Calculated properties

formula, symmetry, case, experiment, functional, remark, result
Ni4Co3Fe3, No. 99, -2% uniaxial strain along [001], -, SevenNet-0 (machine-learned potential), -, volume 11.0 Å³/atom
ordered Sn0.2Ge0.1Si0.7, No. 44, -, -, HSE06 hybrid DFT, -, calculated smallest direct gap 0.520 eV
ScY3O6, No. 8, on the lattice of Y3LuO6, -, GGA-PBE, -, mean distance to the nearest neighbour 2.201 Å; mean distance from the Sc site to its 7 nearest neighbours 2.365 Å
Na4TeO5, No. 2, -3.6% biaxial strain in the (100) plane, -, PET-OMat-S+D3(BJ) (machine-learned potential), -, "energy relative to the unstrained cell 16.00 meV/atom; mean in-plane stress, positive in tension -6.214 GPa"
GaAl3Sb2As2, Pm, +2% uniaxial strain along [010], -, r2SCAN meta-GGA, -, lowest optical phonon at the zone centre (negative if imaginary) 57.11 cm⁻¹
YRbF4, No. 166, on the lattice of KYF4, -, GGA-PBEsol, -, lowest optical phonon at the zone centre (negative if imaginary) 71.31 cm⁻¹
ordered Ge0.5Si0.5O2, No. 82, -, -, PW91, -, volume 15.9 Å³/atom
Ge2VSbSe5, No. 156, -, -, rev-vdW-DF2, -, density of states within about 0.2 eV of the Fermi level 0.358 states/eV per atom; spin polarisation near the Fermi level 97.50 %; largest spin moment on one atom 2.011 μB
Ga2TeSe, P3m1, +1.2% biaxial strain in the (0001) plane, -, PBE+D3(BJ), -, lattice constant a 3.985 Å; lattice constant c 32.12 Å; density 5.203 g/cm³; mean distance to the nearest neighbour 2.525 Å; shortest distance from Ga to its first shell of neighbours 2.442 Å; longest distance from Ga to its first shell of neighbours 2.654 Å
Bi2OSe2, -, freestanding sheet, -, GGA-PBEsol, -, ionization potential 5.21 eV
SnCa2TeO6, No. 12, +1% biaxial strain in the (001) plane, -, GGA-PBE, doubtful, hole mass (harmonic mean over directions) 1.103 m_e
PbNi3Mn4O12, R-3, -, -, r2SCAN meta-GGA, -, "calculated gap between filled and empty bands at the mesh's k-points, which can be wider than the band gap (0 if under 0.1 eV) 0.00 eV"
Zr3Si3N8, R3, -, -, GGA-PBE, -, hole mass (harmonic mean over directions) 1.963 m_e
CuPt-ordered Ga0.5Al0.5As, -, -0.75% uniaxial strain along [0001], -, r2SCAN meta-GGA, without LO-TO splitting, highest zone-center phonon 368 cm-1
half-Heusler TaFeSb, F-43m, -, -, LDA (VWN), -, calculated smallest direct gap 1.486 eV
Ti3B2Si, P63/mmc, -0.8% biaxial strain in the (0001) plane, -, GGA-PBE, -, "density of states within about 0.4 eV of the Fermi level 0.568 states/eV per atom; energy relative to the unstrained cell 1.609 meV/atom; mean in-plane stress, positive in tension -1.904 GPa"
Cu3TeS3Cl, No. 160, -, -, GGA-PBE, -, electron effective mass 0.37 m_e
ScSnSe2I, I-4m2, -, -, revPBE, -, volume 35.3 Å³/atom
Y2GeSiO7, No. 8, +2% biaxial strain in the (001) plane, -, HSE06@PBE, -, calculated smallest direct gap 6.159 eV
SbB3N4, Imm2, at 3 GPa, -, DFT-LDA, -, density of states within about 0.2 eV of the Fermi level 0.214 states/eV per atom
Al5Co2Rh5Ti2, No. 99, -, -, SevenNet-l3i5 (machine-learned potential), -, formation energy -0.90 eV/atom
hexagonal NiMnGe, No. 194, +3% uniaxial strain along [1-100], -, GGA-PBEsol, -, density of states within about 0.2 eV of the Fermi level 0.731 states/eV per atom; spin polarisation near the Fermi level -20.55 %; largest spin moment on one atom 2.902 μB
SnBaF6, No. 148, -0.75% biaxial strain in the (0001) plane, -, PET-OMAD-S (machine-learned potential), -, "energy relative to the unstrained cell 0.478 meV/atom; mean in-plane stress, positive in tension -0.727 GPa"
TiGe2, Immm, on the lattice of TiSi2, -, GGA-PBE, -, mean distance to the nearest neighbour 2.650 Å; mean distance from the Ge site to its 12 nearest neighbours 2.737 Å
β-Si3N4, -, started as P63, -, PET-MAD-S 1.6 (machine-learned potential), -, energy relative to the P31c structure -1.60 meV/atom
Na6O2BrI, No. 123, "+1% biaxial strain in the (100) plane, other dimensions held", -, rSCAN, -, calculated smallest direct gap 2.376 eV
corundum-type In2O3, -, +2% biaxial strain in the (11-20) plane, unstrained In2O3 (R-3c): volume 12.61 Å³/atom (diffraction), GGA-PBEsol, -, volume 13.1 Å³/atom
SnBaK2O4, No. 12, "+3.6% biaxial strain in the (100) plane, other dimensions held", -, GGA-PBE, -, calculated band gap 1.47 eV
B2 YZn, Pm-3m, -1% biaxial strain in the (111) plane, -, DFT-LDA, -, lowest optical phonon at the zone centre (negative if imaginary) 147.7 cm⁻¹
ordered RuGe0.75Si0.25, No. 146, -, -, PET-OMat-S+D3(BJ) (machine-learned potential), -, volume 13.8 Å³/atom
Sb, No. 194, -, volume 25.11 Å³/atom (diffraction), PBE+SOC, -, volume 28.4 Å³/atom
SnSiGe2, P-4m2, -, -, GGA-PBEsol, without LO-TO splitting, highest zone-center phonon 353 cm-1